DFT results

* Ga2AlBP4 (Amm2, no. 38), -4.5% axial strain along [010] at fixed cross-section: r2SCAN+D4 (remark: doubtful) ε(0) 10.7
* CaCuF4 (P21/c): hybrid DFT (HSE06) calculated VBM–CBM gap 5.16 eV
* SrAgO2 (strontium silver oxide) (P4/mmm, no. 123), +1.6% axial strain along [001] at fixed cross-section: DFT-PBEsol (remark: without LO-TO splitting) highest phonon wavenumber at q = 0 (without LO–TO splitting) 564 1/cm
* Mg5ZnO6 (magnesium zinc oxide) (P-6m2, no. 187): LAK calculated minimum vertical band gap 3.681 eV
* Mo3WO12 (molybdenum tungsten oxide) (Cm, no. 8), pressurized to 2 GPa: DFT (r2SCAN) cell parameter a 10.67 Å, unit-cell parameter b 10.66 Å, unit cell dimension c 3.907 Å, theoretical density 4.962 g/cm³, average distance from each atom to its closest neighbor 1.755 Å, shortest Mo–neighbor distance in the first coordination shell 1.724 Å
* intermetallic Ni7Ag (Fm-3m, no. 225), with the lattice vectors of Pd7Ag: DFT (r2SCAN) net spin moment 0.68 μ_B/atom
* Al2Ga2GeAs2Se (C2, no. 5): AK13 reciprocal of the direction-averaged inverse hole effective mass 0.402 m_0
* intermetallic Y3FeZn2 (P4/mmm, no. 123): PET-OMat-S (machine-learned potential) compression modulus 45 GPa
* Ba2ScO3Cl (P4/nmm, no. 129): MACE-MPA-0 (machine-learned potential) cell volume per atom 19.6 Å3/atom
* Zr3VC2N2 (R-3m, no. 166): hybrid DFT (HSE06) (remark: not the ground state; doubtful) density of electronic states g(E) within roughly 0.2 eV on either side of the Fermi level 0.246 states/eV per atom
* Ca3PbS4 (P4/mmm): DFT (LDA) calculated VBM–CBM gap 1.11 eV
* NaBC (P6_3/mmc, no. 194): hybrid DFT (HSE06) calculated VBM–CBM gap 1.68 eV
* TaAs (tantalum arsenide) (I4_1md, no. 109), +3% shear, axes [001] and [110]: DFT-PBEsol ΔE vs. the undeformed cell 4.115 meV atom⁻¹, tangential stress 2.650 GPa
* BiTeBr (P6_3mc, no. 186): r2SCAN+D3(BJ) (remark: without LO-TO splitting) highest phonon wavenumber at q = 0 (without LO–TO splitting) 168 1/cm; vs measured: BiTeBr (ambient-pressure layered phase, BiTeI type, P3m1): highest zone-centre phonon = 152 cm⁻¹ (single crystal, 300 K, Raman spectroscopy)
* YZrN2 (yttrium zirconium nitride) (R-3m, no. 166): MACE-MPA-0 (machine-learned potential) min. optical phonon freq. at Γ (imag. as negative) 130.8 1/cm
* Ba2AlTaO6 (barium aluminum tantalum oxide) (Fm-3m, no. 225), uniaxial strain ∥ [001]: +1.5%: DFT (r2SCAN) ΔE vs. the undeformed cell 1.426 meV atom⁻¹, uniaxial stress σ (positive in tension) 2.520 GPa